Ga2AlPSb2 (space group I-4m2) was studied in DFT-PBEsol, where its elastic constant C13 equals 43.83 GPa, its elastic constant C33 equals 95.22 GPa, its elastic constant C44 equals 41.92 GPa, its Poisson's ratio (Hill average) equals 0.260, its Vickers hardness (empirical estimate) equals 5.189 GPa and its longitudinal speed of sound in a polycrystal equals 4.726 km/s.
Within DFT-PBEsol, Cr2SrC2 (space group I4/mmm) is found to have an elastic constant C13 of 43.07 GPa, an elastic constant C33 of 167.3 GPa, an elastic constant C44 of 23.81 GPa, a largest spin moment on one atom of 0.282 μB, a Poisson's ratio (Hill average) of 0.281 and a longitudinal speed of sound in a polycrystal of 5.465 km/s.
Within DFT-PBEsol, Fe5W3 (space group P4/mmm) is found to have an elastic constant C13 of 225.2 GPa, an elastic constant C33 of 349.5 GPa, an elastic constant C44 of 125.7 GPa, a largest spin moment on one atom of 2.012 μB, a Poisson's ratio (Hill average) of 0.341 and a longitudinal speed of sound in a polycrystal of 5.323 km/s.
PbBa4Te5 (space group I4/mmm) was studied in DFT-PBEsol, where its elastic constant C13 equals 8.79 GPa, its elastic constant C33 equals 82.57 GPa, its elastic constant C44 equals 9.98 GPa, its Poisson's ratio (Hill average) equals 0.274, its longitudinal speed of sound in a polycrystal equals 3.162 km/s and its transverse speed of sound in a polycrystal equals 1.765 km/s.
In3Al4As7 (space group R3m) was studied in DFT-PBEsol, where its elastic constant C13 equals 35.45 GPa, its elastic constant C33 equals 123.8 GPa, its elastic constant C44 equals 28.98 GPa, its Poisson's ratio (Hill average) equals 0.280, its Vickers hardness (empirical estimate) equals 4.992 GPa and its longitudinal speed of sound in a polycrystal equals 4.836 km/s.
Within hybrid DFT (HSE06), AlAg2Cu (space group I4/mmm) (remark: doubtful: it relaxed to a cell whose proportions differ from the given one's by over 8%) is found to have an elastic constant C13 of 103.5 GPa, an elastic constant C33 of 106.1 GPa, an elastic constant C44 of 68.14 GPa, a Poisson's ratio (Hill average) of 0.384, a longitudinal speed of sound in a polycrystal of 4.145 km/s and a transverse speed of sound in a polycrystal of 1.802 km/s.
Ga2Cr2YC (space group P4/mmm) was studied in hybrid DFT (HSE06), where its elastic constant C13 equals 52.46 GPa, its elastic constant C33 equals 192.5 GPa, its elastic constant C44 equals 83.55 GPa, its largest spin moment on one atom equals 2.196 μB, its Poisson's ratio (Hill average) equals 0.191 and its longitudinal speed of sound in a polycrystal equals 6.317 km/s.
Co3Ag2Ni3 (space group P3m1) was studied in DFT-PBEsol, where its elastic constant C13 equals 107.6 GPa, its elastic constant C33 equals 310.7 GPa, its elastic constant C44 equals 42.28 GPa, its largest spin moment on one atom equals 1.776 μB, its Poisson's ratio (Hill average) equals 0.342 and its longitudinal speed of sound in a polycrystal equals 5.323 km/s.
Within DFT-PBEsol, Mg2SrS3 (space group P-3m1) is found to have an elastic constant C13 of 41.51 GPa, an elastic constant C33 of 127.0 GPa, an elastic constant C44 of 45.87 GPa, a Poisson's ratio (Hill average) of 0.248, a longitudinal speed of sound in a polycrystal of 6.213 km/s and a transverse speed of sound in a polycrystal of 3.598 km/s.
SiBiTe3 (space group R-3) was studied in HSE06+D3(BJ), where its elastic constant C13 equals 18.24 GPa, its elastic constant C33 equals 38.82 GPa, its elastic constant C44 equals 20.41 GPa and its Poisson's ratio (Hill average) equals 0.249.
Within DFT-PBEsol, NiVTi (space group I4mm) is found to have an elastic constant C13 of 172.3 GPa, an elastic constant C33 of 249.6 GPa, an elastic constant C44 of 72.54 GPa, a Drude plasma energy (mean over directions) of 4.377 eV, a Drude plasma energy (in the basal plane) of 4.227 eV and a Drude plasma energy (along c) of 4.661 eV.
AuRu2Ca3 (space group P4/mmm) was studied in DFT-PBEsol, where its elastic constant C13 equals 35.17 GPa, its elastic constant C33 equals 84.56 GPa, its elastic constant C44 equals 25.66 GPa, its largest spin moment on one atom equals 0.905 μB and its Poisson's ratio (Hill average) equals 0.316.
Within DFT-PBEsol, CdTi2Mo (space group P4/mmm) is found to have an elastic constant C13 of 94.78 GPa, an elastic constant C33 of 152.4 GPa, an elastic constant C44 of 29.93 GPa, a Drude plasma energy (mean over directions) of 3.972 eV, a Drude plasma energy (in the basal plane) of 3.988 eV and a resistivity times mean free path, ρλ (mean over directions) of 11.79 10⁻¹⁶ Ω m².
ordered Ca0.5Sr0.5Se0.5Te0.5 (space group R3m) was studied in WC, where its elastic constant C13 equals 31.57 GPa, its elastic constant C33 equals 71.94 GPa, its elastic constant C44 equals 36.95 GPa, its Poisson's ratio (Hill average) equals 0.244, its longitudinal speed of sound in a polycrystal equals 4.240 km/s and its transverse speed of sound in a polycrystal equals 2.468 km/s.
PdPt2Rh (space group P4/mmm) was studied in DFT-PBEsol, where its elastic constant C13 equals 224.1 GPa, its elastic constant C33 equals 342.1 GPa, its elastic constant C44 equals 109.6 GPa, its Poisson's ratio (Hill average) equals 0.351, its longitudinal speed of sound in a polycrystal equals 4.732 km/s and its transverse speed of sound in a polycrystal equals 2.266 km/s.
Within DFT-PBEsol, ordered CdS0.6Te0.4 (space group I-4m2) is found to have an elastic constant C13 of 45.63 GPa, an elastic constant C33 of 59.58 GPa, an elastic constant C44 of 21.34 GPa, a Poisson's ratio (Hill average) of 0.364, a longitudinal speed of sound in a polycrystal of 3.677 km/s and a transverse speed of sound in a polycrystal of 1.701 km/s.
AgAuPtY (space group I-4m2) was studied in hybrid DFT (HSE06), where its elastic constant C13 equals 108.3 GPa, its elastic constant C33 equals 193.5 GPa, its elastic constant C44 equals 60.93 GPa, its Poisson's ratio (Hill average) equals 0.355, its longitudinal speed of sound in a polycrystal equals 3.614 km/s and its transverse speed of sound in a polycrystal equals 1.713 km/s.
Ag2LiSbS4 (space group I-4) was studied in DFT-PBEsol, where its elastic constant C13 equals 39.79 GPa, its elastic constant C33 equals 53.73 GPa, its elastic constant C44 equals 17.28 GPa, its Poisson's ratio (Hill average) equals 0.367, its longitudinal speed of sound in a polycrystal equals 3.846 km/s and its transverse speed of sound in a polycrystal equals 1.761 km/s.
Within DFT-PBEsol, AlCaSbO (space group P63mc) is found to have an elastic constant C13 of 29.71 GPa, an elastic constant C33 of 88.67 GPa, an elastic constant C44 of 30.29 GPa, a Poisson's ratio (Hill average) of 0.256, a longitudinal speed of sound in a polycrystal of 5.015 km/s and a transverse speed of sound in a polycrystal of 2.872 km/s.
Within DFT-PBEsol, SrSiAs2 (space group I-42d) is found to have an elastic constant C13 of 31.21 GPa, an elastic constant C33 of 46.62 GPa, an elastic constant C44 of 17.87 GPa, a Poisson's ratio (Hill average) of 0.319, a longitudinal speed of sound in a polycrystal of 4.132 km/s and a transverse speed of sound in a polycrystal of 2.129 km/s.
Within DFT (LDA), CuIr (space group P4/nmm) is found to have an elastic constant C13 of 225.5 GPa, an elastic constant C33 of 292.4 GPa, an elastic constant C44 of 164.5 GPa, a Poisson's ratio (Hill average) of 0.303, a longitudinal speed of sound in a polycrystal of 5.068 km/s and a transverse speed of sound in a polycrystal of 2.693 km/s.
ZnAgPd2 (space group P4/mmm) was studied in hybrid DFT (HSE06), where its elastic constant C13 equals 120.6 GPa, its elastic constant C33 equals 147.6 GPa, its elastic constant C44 equals 75.88 GPa, its Poisson's ratio (Hill average) equals 0.346, its longitudinal speed of sound in a polycrystal equals 4.238 km/s and its transverse speed of sound in a polycrystal equals 2.056 km/s.
In the lab, SnCeMg (Pnma) shows an ordered moment of 1.45 μB (for Ce, 2 K, neutron powder diffraction). Within DFT-PBEsol, SnCeMg (space group I4/mmm) is found to have an elastic constant C13 of 23.05 GPa, an elastic constant C33 of 118.5 GPa, an elastic constant C44 of 23.30 GPa, a largest spin moment on one atom of 0.745 μB, a Poisson's ratio (Hill average) of 0.247 and a longitudinal speed of sound in a polycrystal of 4.130 km/s.
Within DFT-PBEsol, ordered Cd0.25Zn0.75S0.75Se0.25 (space group R3m) is found to have an elastic constant C13 of 44.47 GPa, an elastic constant C33 of 127.5 GPa, an elastic constant C44 of 23.40 GPa, a Poisson's ratio (Hill average) of 0.326, a longitudinal speed of sound in a polycrystal of 4.736 km/s and a transverse speed of sound in a polycrystal of 2.407 km/s.